Calculated properties

compound	space group	system	experiment	functional	remark	result
Ga₃InN₄	#25	neutral N-site vacancy (next to 2 Ga and 2 In), 32-atom supercell, elemental reference states	-	DFT (LDA)	doubtful: it includes the strain energy of another functional's geometry	defect formation energy 2.69 eV
ZrMn₂Ge₂	#139	(100) facet, thickness t = 5.6 Å	-	PET-OMat-S (machine-learned potential)	-	surface energy 1.81 J m⁻²
GaPt₃Fe	#15	(100) facet, thickness t = 6.5 Å	-	DFT-PBEsol	-	net magnetic moment μ 0.71 μ_B/atom
CdZn3S2Se2	Amm2	As substituting for S (next to 2 Cd and 2 Zn), 25% As	-	DFT-PBEsol	doubtful	net spin magnetization integrated over the cell 0.127 μ_B; largest on-site spin moment 0.033 μ_B
Bi₂Au₃Na₂Rb	#166	neutral Na-site vacancy, 32-atom supercell, elemental reference states	-	MACE-MPA-0 (machine-learned potential)	-	defect formation energy 0.99 eV
Al₅CuCo₂Ru₂	#123	(110) facet, thickness t = 6.3 Å	-	DFT-PBEsol	-	electron work function 4.87 eV
Zn₃CdO₄	#31	Ag substitutional on Cd, site fraction 1/4	-	HSEsol	-	theoretical electronic gap between occupied and empty levels 1.063 eV; net spin magnetization integrated over the cell 1 μ_B; largest on-site spin moment 0.394 μ_B
Pb₄Co₁₁Si	#221	-	-	DFT-PBEsol	-	νH 0.424; polycrystalline longitudinal elastic wave velocity vl 4.119 km/s; polycrystalline transverse sound velocity 1.500 km/s; θD^el 213.9 K
Pd₂YSb	-	(112̄0) surface slab, film thickness ~11 Å, plane indexed on the ordered lattice, Au replacing the outermost Pd atoms	-	BLYP	-	theoretical band gap 0.00 eV
K3Cl2I	P-3m1	(11-20) surface, 6.9 Å film	-	DFT-r2SCAN	-	surface energy 0.25 J m⁻²
ScGe2	Fddd	-	ScGe2 (Cmcm): band gap = 0 eV (a metal, no gap)	r2SCAN+SOC	-	theoretical band gap 0.00 eV
Au₂LiNaBr₄	#10	-	-	DFT (LDA)	doubtful	hole effective mass (harmonic mean over directions) 1.328 m_0
BiCsN	#12	(110) facet, thickness t = 9.2 Å	-	DFT-r2SCAN	-	mean nearest-neighbour distance 2.495 Å; film thickness measured between the outermost atomic centers 8.517 Å; shortest interatomic distance d_min 1.117 Å
rock-salt ThC	-	(001) facet, thickness t = 10.6 Å	-	DFT-PBEsol	-	surface energy 0.95 J m⁻²
Nb4VSi3	C2/c	neutral Si vacancy (next to 8 Nb and 2 V), 32-atom cell, from the pure elements	-	DFT-PBEsol	-	defect formation energy 4.43 eV
SnSr₂O₄	#138	Mo substitutional on Sn, site fraction 1/4	-	DFT-HSE06	doubtful: differences from other cells or methods may come from unequal k-meshes, smearings or other settings	largest on-site spin moment 1.224 μ_B